Calculated properties

Compound  Space group  Theory  Volume [Å³ per atom]  expt.
indium(I) bromide  No. 221  PBEsol  29.0  InBr (Cmcm): volume = 32.67 Å³/atom (diffraction)